Calculations on orthorhombic Si2CGe (Pmn2_1, No. 31) with GGA-PBEsol yield a volume per atom of 14.7 Å³/atom.
With PET-MAD-S 1.6 (machine-learned potential), we obtain for monoclinic KH2PO3Te (Cm, No. 8) (+2.4% uniaxial strain along [010]) a volume per atom of 16.8 Å³/atom.
Calculations on trigonal Al2InGaO6 (P-3m1, No. 164) with GGA-PBE yield a volume per atom of 10.5 Å³/atom.
With GGA-PBEsol, we obtain for rhombohedral YInSc2O6 (R32, No. 155) a volume per atom of 12.3 Å³/atom.
Calculations on 2H-gallium phosphide with DFT-LDA yield a volume per atom of 20.1 Å³/atom. As measured, GaP (F-43m) has a volume of 20.24 Å³/atom (diffraction).
Calculations on tetragonal KLaBiTaO6 (P4mm, No. 99) with GGA-PBEsol yield a volume per atom of 15.6 Å³/atom.
With r²SCAN, we obtain for trigonal tin nitride (P31c, No. 159) a volume per atom of 16.9 Å³/atom.
With GGA-PBE, we obtain for tetragonal HfTa2C3 (I4/mmm, No. 139) (-0.8% uniaxial strain along [100]) a volume per atom of 11.6 Å³/atom.
Calculations on monoclinic CsLiH4SO5 (Cm, No. 8) (+1.5% biaxial strain in the (001) plane) with PET-OMat-S+D3(BJ) (machine-learned potential) yield a volume per atom of 12.7 Å³/atom. Experiment gives unstrained CsLiH4SO5 (Cm) a volume of 12.84 Å³/atom (diffraction).
With SevenNet-l3i5 (machine-learned potential), we obtain for GeZrO4 (P-4m2) a volume per atom of 11.2 Å³/atom. As measured, GeZrO4 (I41/a) has a volume of 10.41 Å³/atom (diffraction).
With MACE-MPA-0 (machine-learned potential), we obtain for cubic Sr2MgReO6 (Fm-3m, No. 225) a volume per atom of 12.8 Å³/atom. Measurements on Sr2MgReO6 (I4/mmm) find a volume of 12.30 Å³/atom (diffraction).
With GGA-PBE, we obtain for trigonal arsenic trioxide (P-3m1, No. 164) a volume per atom of 11.9 Å³/atom. Measurements on As2O3 (P21/c) find a volume of 15.41 Å³/atom (diffraction).